DFT results

Compound & Symmetry & Case & Method & Remark & Result & experiment \\
\hline
Ge3Nb3O14 & No. 2 & - & DFT-r2SCAN & - & ΔHf -2.21 eV per atom & - \\
PdAu & No. 141 & - & DFT-r2SCAN & - & calculated band gap 0.00 eV & - \\
Hf4Nb8TlSi12Sb8Te4 & No. 139 & - & r2SCAN+rVV10 & the magnetic order is undecided & maximum local moment m_max 0.08 Bohr magnetons; μ_0M_s 0.01 T; abs((N_↑ − N_↓)/(N_↑ + N_↓)) at EF 12 % & - \\
thortveitite-type Y2Si2O7 & - & - & PBE0 & - & atomic volume 13.0 Å^3/atom & volume 12.91 Å³/atom (100 K, diffraction) \\
Li4WO5 & No. 2 & - & DFT-r2SCAN & - & bulk modulus K 94 GPa & - \\
CsPb26HSe26 & No. 225 & - & DFT-r2SCAN & - & net magnetization 0.00 μ_B/atom & - \\
CoPt2Al6 & No. 71 & - & DFT-r2SCAN & - & ρ_calc 6.90 g cm⁻³; ΔE vs. competing phases 83 meV atom⁻¹; cohesive energy of the solid 4.89 eV per atom; DOS(EF) 0.47 per eV per atom & - \\
La2YMgSiN5 & P-1 & (100) surface & HSE06, as a correction to r2SCAN+rVV10 & about 0.6 eV more on a face of like energy & IP (HSE06, most stable facet) 3.15 eV; depth of the HSE06 conduction band minimum below the vacuum level 1.99 eV & - \\
Na4Ni7O16 & No. 2 & - & r2SCAN+U & - & ΔHf -1.04 eV per atom & - \\
La7HgNi8O32 & No. 1 & - & a learned potential, on a structure that the potential relaxed and DFT didn't & - & volume after relaxation with a machine-learning interatomic potential instead of DFT 12.55 Å^3/atom; ΔEf with both energy and relaxation from an ML potential instead of DFT -1.691 eV per atom; machine-learned force field energy above the hull of competing phases (MLFF-optimised geometry, not optimised by DFT) 224 meV atom⁻¹ & - \\
Sm2AlCrO6 & P21/c & interstitial H & r2SCAN+U & 4f moments left out & single-atom hydrogen binding energy in the host -2.77 eV; ΔV_rel(H_i) 10.6 Å3; change in total magnetic moment of the cell on adding one H atom 1 Bohr magnetons & - \\
YMg3BeB15 & No. 6 & - & DFT-r2SCAN & - & atomic volume 9.4 Å^3/atom & - \\
CuCrO4 & Pnma & - & DFT-HSE06 & - & calculated smallest direct gap 2.98 eV & - \\
KGe3P3 & No. 62 & - & DFT-HSE06 & - & calculated smallest direct gap 1.81 eV & - \\
ZrRhGe2 & No. 55 & - & DFT-r2SCAN & - & ρ_calc 8.56 g cm⁻³; ΔE vs. competing phases 8 meV atom⁻¹; cohesive energy of the solid 5.47 eV per atom; DOS(EF) 0.59 per eV per atom & - \\
Mg11CdSb6N18 & No. 1 & - & DFT-r2SCAN & - & bulk modulus K 125 GPa & - \\
SnTe & No. 87 & - & r2SCAN+rVV10 & - & ρ_calc 5.90 g cm⁻³; ΔE vs. competing phases 64 meV atom⁻¹; cohesive energy of the solid 3.20 eV per atom & SnTe (Fm-3m): cohesive energy 568 kJ/mol (heats of formation); SnTe (cubic, Fm-3m): density 6.45 g/cm³ \\
Cd14TiSe16 & Pma2 & - & r2SCAN+rVV10 & - & net magnetization 0.00 μ_B/atom & - \\
MgWSiO6 & No. 149 & - & DD-r2SCANH with spin-orbit coupling & - & calculated band gap 4.30 eV & - \\
Sc2SnS4 & Pnma & - & DFT-r2SCAN & - & calculated band gap 1.53 eV & - \\
GeSi2O6 & No. 60 & - & r2SCAN+rVV10, averaged at 300 K & - & avg. mh* 1.57 m₀ & - \\
RbCu & No. 225 & non-spin-polarized & DFT-r2SCAN & - & ΔHf 0.64 eV per atom & - \\
BiVMoO7 & No. 2 & - & r2SCAN+rVV10 & - & atomic volume 12.6 Å^3/atom & - \\
TaSiAs & No. 129 & - & DFT-r2SCAN & - & shear modulus 106 GPa; Young's modulus E 260 GPa & - \\